DFT results

Compound  Symmetry  Functional  Remark  Maximum zone-center phonon frequency (no LO-TO splitting) [cm-1]  expt.
Mo3V2O14  P2/c  r²SCAN+U  without LO-TO splitting  1021  -
V2O5 (vanadium pentoxide)  I4/mmm  r²SCAN+rVV10  without LO-TO splitting  1042  V2O5 (Pmmn): highest zone-centre phonon = 992 cm⁻¹ (Raman spectroscopy)
CaMg2P2  P-3m1  r²SCANh  without LO-TO splitting  330  -
TaSbO4  C2/c  r²SCANh  without LO-TO splitting  795  -
FeMg4O5  P21/m  PBEsol+U  without LO-TO splitting  611  -
NdAsSe  Pnma  r²SCAN+rVV10  without LO-TO splitting  253  -
GaBe3CuO5  R3m  r2SCAN  without LO-TO splitting  1014  -
Si7Se12S2  I-4  HSE06  without LO-TO splitting  539  -
SmTaO4 (samarium tantalate)  Cmc21  r2SCAN  without LO-TO splitting  848  -
AlRe3O12 (aluminum perrhenate)  R3c  r²SCANh  without LO-TO splitting  1078  -
SnGaInMgN4  Pc  r²SCANh  without LO-TO splitting  680  -
thortveitite-type scandium disilicate  -  r2SCAN  without LO-TO splitting  1159  -